Simulation summary

| formula | space group | system | method | remark | result | lab value |
|---|---|---|---|---|---|---|
| AgCd2InS4 | #121 | under an applied pressure of 1.5 GPa | LDA | - | lowest Γ-point phonon frequency excluding acoustic modes (imaginary reported as negative) 37.35 cm⁻¹ | - |
| TlHSe | #6 | - | AK13 | - | ⟨ε∞⟩ 5.426; zero-frequency electronic refractive index (directional average) 2.329 | - |
| cubic perovskite SrFeO3 | Pm-3m | +1.5% biaxial strain in the (110) plane | SevenNet-0 (machine-learned potential) | - | total energy per atom referenced to zero strain 3.123 meV atom⁻¹; average in-plane stress (tensile positive) 2.734 GPa | - |
| MgThBr6 | #12 | - | optB86b-vdW | doubtful: it includes the strain energy of another functional's geometry | E_form -1.91 eV/atom | - |
| Mg2GeO4 | #36 | - | DD-PBE0 | - | calculated E_gap 6.48 eV | Mg2GeO4 (spinel, Fd-3m): optical gap = 5.1 eV (film, spectroscopic ellipsometry) |
| NiGaAl | F-43m | on the lattice of CuGaAl | LDA | - | density of electronic states g(E) within roughly 0.2 eV on either side of the Fermi level 0.423 states/eV per atom; mean Fermi speed 9.299 10⁵ m/s; maximum spin magnetic moment on a single atom 0.000 μB | - |
| 3C-SiC | #216 | +1% biaxial strain parallel to (110) | PBEsol+D3 | - | atomic volume 10.6 Å³ per atom | unstrained SiC (F-43m): volume = 10.35 Å³/atom (diffraction) |
| VRh2Ga | #123 | - | PBEsol | - | Debye temperature (elastic) 456.4 K | - |